Calculated properties

Crystal & Space group & Method & Mean atomic volume [A^3/atom] & measured \\
\hline
RuCoTa & #74 & PET-OMat-S (machine-learned potential) & 14 & - \\
Ba3SrCa4Bi4S2 & Amm2 & PET-OMAD-S (machine-learned potential) & 35 & - \\
ordered ZrS$_{1.75}$Se$_{0.25}$ & #8 & rVV10 & 23 & - \\
WPt2Ni & I4/mmm & GGA-PBEsol & 14 & - \\
Ag$_3$AsS$_4$ & #121 & r²SCAN & 23 & Ag3AsS4 (Pmn21): volume 22.33 Å³/atom (diffraction) \\
LaY$_6$SbO$_{12}$ & #148 & GGA-PBEsol & 15 & - \\
Ba3Zn2Sn3Pb & Cm & PET-OMAD-S (machine-learned potential) & 32 & - \\
InCu$_2$Sc$_3$ & #123 & PET-OMat-S (machine-learned potential) & 19 & - \\